Relaxed structures from a DFT study of interstitial Pt in InN (P63mc)

They can include metastable forms and reference structures, such as a clean host or a free molecule. Learned potentials proposed many of the starting structures, and made any amorphous part.

A periodic cell (In36N36Pt, charge +1, net moment 1 μB), relaxed in DD-RSH-CAM with forces of up to 0.49 eV/Å left:
73
Lattice="10.6423 0 0 5.3212 9.2165 0 0 0 11.4437" pbc="T T T"
N 10.264 2.297 1.845
Pt 0.393 0.53 1.938
N 3.716 2.098 2.128
N 7.12 2.076 2.122
N 5.326 5.125 2.145
N 12.389 5.051 2.137
N 8.834 5.159 2.126
N 14.085 8.097 2.15
N 7.087 8.169 2.098
N 10.617 8.193 2.145
In 5.435 1.017 2.821
In 3.565 4.124 2.84
In 7.092 4.11 2.832
In 10.584 4.151 2.848
In 12.341 7.089 2.839
In 8.871 7.15 2.834
In 5.265 7.122 2.885
In 8.67 0.922 2.956
In 2.388 0.973 3.237
N 5.343 1.025 4.993
N 3.568 4.106 5.005
N 7.101 4.099 4.997
N 10.649 4.08 5
N 5.327 7.168 5.029
N 8.873 7.178 4.997
N 12.401 7.152 5.001
N 8.861 1.008 5.072
N 1.89 1.026 5.249
In 10.656 2.038 5.691
In 7.097 2.071 5.73
In 5.339 5.124 5.717
In 8.87 5.121 5.685
In 12.431 5.111 5.695
In 10.649 8.198 5.706
In 14.177 8.155 5.713
In 3.678 2.124 5.833
In 7.101 8.135 5.765
N 8.857 5.13 7.838
N 10.643 2.05 7.857
N 3.606 2.077 7.945
N 7.087 2.059 7.875
N 5.328 5.118 7.876
N 12.439 5.12 7.85
N 7.097 8.168 7.903
N 10.647 8.198 7.868
N 14.184 8.163 7.859
In 1.806 1.028 8.476
In 8.854 1 8.492
In 10.644 4.127 8.483
In 5.351 1.012 8.606
In 3.558 4.123 8.601
In 7.1 4.103 8.565
In 5.311 7.16 8.567
In 8.886 7.162 8.558
In 12.411 7.159 8.562
N 8.85 1.005 10.642
N 1.812 1.059 10.626
N 10.647 4.178 10.633
N 7.107 4.107 10.731
N 5.322 7.174 10.728
N 8.888 7.18 10.719
N 12.423 7.171 10.728
N 5.345 1.029 10.763
N 3.56 4.11 10.763
In 10.625 2.11 11.125
In 7.11 8.219 11.315
In 3.552 2.05 11.395
In 7.133 2.057 11.392
In 5.338 5.135 11.421
In 8.877 5.135 11.399
In 12.418 5.126 11.405
In 10.656 8.195 11.414
In 14.191 8.201 11.411

A periodic cell (In36N36Pt, charge +1, atomic moments summing to 0.8 μB), relaxed in r2SCAN with forces of up to 0.24 eV/Å left:
73
Lattice="10.6423 0 0 5.3212 9.2165 0 0 0 11.4437" pbc="T T T"
N 10.224 2.289 1.836
Pt 0.391 0.527 1.933
N 3.722 2.105 2.125
N 7.118 2.083 2.119
N 12.386 5.042 2.135
N 5.329 5.138 2.145
N 8.842 5.159 2.13
N 14.065 8.093 2.148
N 7.099 8.173 2.091
N 10.615 8.192 2.144
In 5.44 1.013 2.82
In 3.568 4.13 2.839
In 7.095 4.116 2.832
In 10.587 4.125 2.848
In 12.329 7.079 2.842
In 8.869 7.15 2.838
In 5.258 7.139 2.877
In 8.672 0.923 2.953
In 2.401 0.98 3.253
N 5.343 1.025 4.99
N 3.57 4.108 5.002
N 7.101 4.102 4.995
N 10.652 4.078 5
N 5.325 7.171 5.023
N 8.873 7.177 4.999
N 12.396 7.15 5.001
N 8.857 1.008 5.072
N 1.895 1.026 5.268
In 10.656 2.034 5.684
In 7.096 2.076 5.729
In 5.34 5.128 5.717
In 8.875 5.12 5.684
In 12.431 5.109 5.697
In 10.648 8.2 5.711
In 14.172 8.153 5.708
In 3.689 2.131 5.841
In 7.1 8.13 5.768
N 8.858 5.129 7.837
N 10.642 2.047 7.851
N 7.086 2.062 7.873
N 5.33 5.121 7.875
N 12.441 5.118 7.851
N 7.096 8.166 7.908
N 10.648 8.199 7.87
N 14.182 8.16 7.855
N 3.61 2.08 7.952
In 1.808 1.03 8.468
In 8.854 0.997 8.484
In 10.644 4.123 8.48
In 5.355 1.01 8.611
In 3.56 4.127 8.606
In 7.102 4.104 8.567
In 5.307 7.16 8.573
In 8.889 7.159 8.56
In 12.409 7.156 8.563
N 8.845 0.999 10.633
N 1.815 1.063 10.619
N 10.649 4.177 10.632
N 7.109 4.108 10.732
N 5.321 7.176 10.732
N 8.887 7.179 10.719
N 12.423 7.169 10.726
N 5.345 1.028 10.767
N 3.565 4.112 10.767
In 10.623 2.104 11.122
In 7.11 8.226 11.311
In 3.552 2.05 11.398
In 7.136 2.057 11.393
In 5.343 5.138 11.423
In 8.88 5.135 11.405
In 12.419 5.125 11.405
In 10.656 8.193 11.414
In 14.189 8.202 11.414
